Simulation summary

Calculations on Hf6FeCo2N6 (space group Fmmm, orthorhombic) with HSE06 yield a total magnetic moment per atom of 0.1 μ_B/atom. With PBEsol, we obtain for Pd substituting for Ni (8-fold site) in Y2Ni3TiGe4 (space group P-4m2) (1 in 12) an electronic DOS in a window of about ±0.4 eV centered on the Fermi energy of 0.508 states/eV per atom. With HSE06, we obtain for an Ag5Cu4(10-10) slab (space group P-3m1, trigonal) (9.6 Å film) (remark: doubtful: it includes the strain energy of another functional's geometry) an E_surf of 0.9 J/m². With LDA, we obtain for a tetragonal thallium monosulfide(1 0 0) slab (space group I4/mcm, tetragonal) (3.8 Å film) an E_vac − E_CBM of 4.5 eV. With PET-OMat-S (machine-learned potential), we obtain for an ordered Hf0.2Ti0.8C(1 0 0) slab (space group C2/m, monoclinic) (8.9 Å film) an E_surf of 3.5 J/m². Calculations on an Ir4Co(1 1 0) slab (space group I4/m, tetragonal) (8.4 Å film) with LDA yield a calculated band gap Eg of 0.0 eV. Calculations on the (11-20) surface of Al5P2Sb3 (space group R3m) (4.2 Å film) with rMS-RPBEl yield a VBM depth below vacuum of 5.5 eV. With r2SCAN, we obtain for plutonium monoantimonide (PuSb) (space group Fm-3m, cubic) a total magnetic moment per atom of 2.5 μ_B/atom. Experimentally, PuSb (Fm-3m) has a saturation moment per atom of 0.335 μB (magnetization along the easy [100] axis). With LDA, we obtain for the (0 1 0) facet of disodium cyanamide (Na2CN2) (space group C2/m, monoclinic) (4.9 Å film) an E_vac − E_CBM of 2.0 eV. Calculations on a CrTiHfN3(11-20) slab (space group P3m1, trigonal) (9.2 Å film) with PBEsol (remark: not the ground state) yield a total magnetic moment per atom of 0.4 μ_B/atom. With PBEsol, we obtain for Ba4SrInAl5 (space group P-6m2) an electronic DOS in a window of about ±0.4 eV centered on the Fermi energy of 0.664 states/eV per atom. Calculations on La3Ir2PtSn3 (space group P31m) with r2SCAN yield an electronic DOS in a window of about ±0.4 eV centered on the Fermi energy of 0.451 states/eV per atom. With HISS, we obtain for WZ indium arsenide an electron effective mass of 0.05 m_0. Experiment gives InAs (F-43m) an electron mass of 0.026 m_e. With r2SCAN, we obtain for a Ti2PdN(11-20) slab (space group P63/mmc, hexagonal) (5.9 Å film) an electron work function of 3.4 eV. With r2SCAN, we obtain for a Ni-on-Pd substitution (10-fold site) in a sheet of Pd5SnSe2 (1 in 20) an electron work function of 5.0 eV. Calculations on a freestanding sheet of In2SiS2Se (space group P-1, triclinic) (1 layer) with rVV10 yield a cleavage energy Ecl of 0.4 J/m². Calculations on Ba3SrSn2O8 (space group Amm2, orthorhombic) with r²SCAN-L (remark: doubtful) yield an orientationally averaged effective hole mass (harmonic average) of 1.529 m_0. Calculations on ordered Cd0.8Zn0.2Te (space group I-4, tetragonal) with PBEsol yield a V/N of 33 Å³ per atom. With PBEsol, we obtain for a KAuSe(0 1 0) slab (space group Cmcm, orthorhombic) (4.1 Å film) an E_surf of 0.2 J/m². With WC, we obtain for a Ti2VGe6(0 0 1) slab (space group C222, orthorhombic) (13.4 Å film) (remark: doubtful: it includes the strain energy of another functional's geometry) an E_surf of 1.7 J/m². With PBEsol, we obtain for an In2AlN3(10-10) slab (space group P-3m1, trigonal) (10.9 Å film) an E_surf of 2.1 J/m². Calculations on W substituting for Mo in TiMoAl4 (space group I-4m2) (1 in 4) with HISS yield an electronic DOS in a window of about ±0.4 eV centered on the Fermi energy of 0.299 states/eV per atom. With LC-ωPBE, we obtain for KGa (space group Pnma, orthorhombic) (remark: doubtful) a calculated width of the largest electronic gap close to EF of 2.764 eV and a calculated ε(lowest unoccupied) − ε(highest occupied) of 2.764 eV. Calculations on a Cu5Al(10-10) slab (space group P-62m, hexagonal) (7.6 Å film) with HSE06 yield an electron work function of 4.4 eV.